Fe2Co2Ni in R3m, rhombohedral, -1.5% uniaxial strain along [11-20]; MEAM (force field); strain energy 1.707 meV per atom; longitudinal stress in uniaxial tension (+) or compression (−) -3.300 GPa
ZrSSe in P3m1, trigonal, -1.2% uniaxial strain along [11-20]; PET-OMAD-S+D3(BJ) (machine-learned potential); strain energy 1.138 meV per atom; longitudinal stress in uniaxial tension (+) or compression (−) -1.364 GPa
InLiO in P4/mmm, tetragonal; PBEsol; average volume per atom 13.2 Å³ per atom
Cs2Au2I3Cl3 in Fmm2, orthorhombic, +2.4% uniaxial strain along [001], other dimensions held; PBE; calculated direct gap E_g,dir 0.654 eV
Pt2Ge in P6_3/mmc, hexagonal; PBEsol; heat of formation -0.24 eV atom⁻¹
K2SrC2O6 in R-3m, on the lattice of K2CaC2O6; LDA+U; electron band mass 0.74 m_e
HfZr3O8 in I-42m, -2.4% biaxial strain in the (001) plane; PBE; strain energy 22.91 meV per atom; avg. in-plane stress (+ = tension) -13.76 GPa
MgGeP2 in Pna2_1, orthorhombic; PBEsol; heat of formation -0.29 eV atom⁻¹
SnGeO4 in Cmmm, orthorhombic, +3% uniaxial strain along [001], other dimensions held; GW (G0W0 from PBE); calculated direct gap E_g,dir 1.932 eV
Pd2CuIn in P3m1, trigonal; BLYP (remark: doubtful); density of states N(E) averaged over approximately E_F ± 0.4 eV 0.707 states/eV per atom
orthorhombic LiInSe2, -3% biaxial strain in the (010) plane, other dimensions held; WC; electron band mass 0.21 m_e
Li2TiMoO6 in Pmm2; LDA; calculated E_gap 0.98 eV
PtS2, sheet, +2.4% biaxial strain in its plane; PBE; ⟨d_NN⟩ 2.419 Å; distance between the outermost atomic planes 2.362 Å; shortest Pt–neighbor distance in the first coordination shell 2.419 Å; distance from Pt to its farthest first-shell neighbor 2.419 Å
SiGe in P6_3mc, hexagonal; PET-OMAD-S (machine-learned potential); average volume per atom 21.3 Å³ per atom
InGaAl8As10 in Cm, -2% biaxial strain in the (100) plane; PET-OMat-S (machine-learned potential); strain energy 8.239 meV per atom; avg. in-plane stress (+ = tension) -2.779 GPa
SnPt3 in Pm-3m, on the lattice of VPt3; PBE; density of states N(E) averaged over approximately E_F ± 0.2 eV 0.278 states/eV per atom
Li2AgCl3 in Immm, +0.8% biaxial strain in the (100) plane; HSE06; calculated direct gap E_g,dir 5.239 eV
cubic BiO2; r2SCAN+rVV10; heat of formation -1.07 eV atom⁻¹
Pb3ZrTi2O9 in Pmm2, orthorhombic, +1% biaxial strain in the (001) plane; r²SCAN; a-axis length 4.022 Å; b 11.96 Å; c 4.236 Å; theoretical density 7.764 g/cc; ⟨d_NN⟩ 2.030 Å; shortest O–neighbor distance in the first coordination shell 1.764 Å
L11 NiCu in R-3m; LDA; average volume per atom 10.4 Å³ per atom
Ag3LiS2 in Ibam, +0.75% uniaxial strain along [100]; PBEsol; distance from Li to its farthest first-shell neighbor 2.419 Å
SnO in Cmce, orthorhombic; rVV10; calculated direct gap E_g,dir 1.636 eV [lab value: SnO (P4/nmm): smallest direct gap = 2.27 eV]
α-WSnO4, +1.2% biaxial strain in the (010) plane; r²SCAN; distance from Sn to its farthest first-shell neighbor 2.381 Å; ε_⊥ (normal to the (010) plane) -0.681 %
CeOS in F-43m, cubic; AM05; directional harmonic mean hole mass ⟨1/m_h*⟩⁻¹ 1.198 m_e
In3AlP2As2 in Pmm2, -3% biaxial strain in the (001) plane; GLLB-SC; calculated E_gap 1.08 eV
HfWFe2 in Pmmm, orthorhombic, on the lattice of HfWRu2; PBEsol; net magnetization 0.55 μB/atom
antifluorite Mg2Sn in Fm-3m, cubic; r2SCAN0; calculated E_gap 0.00 eV [lab value: band gap = 0.35 eV (an indirect gap, extrapolated to 0 K)]
CdZn2S3 in I-4m2, +2% biaxial strain in the (001) plane; PBE; a-axis length 4.028 Å; c 16.55 Å; theoretical density 4.199 g/cc; ⟨d_NN⟩ 2.415 Å; shortest Zn–neighbor distance in the first coordination shell 2.387 Å; distance from Zn to its farthest first-shell neighbor 2.391 Å
SrCoB3O7 in Cmme; PBE+U; largest on-site spin moment 3.080 μ_B
Si3CSn2 in P3m1, at 8 GPa; LDA; density of states N(E) averaged over approximately E_F ± 0.2 eV 0.356 states/eV per atom
NaInRe2O8 in I-4, tetragonal; PBEsol; bulk modulus B_0 22 GPa
GeSi5N8 in Pm, -1.5% biaxial strain in the (001) plane; PBE; average volume per atom 10.8 Å³ per atom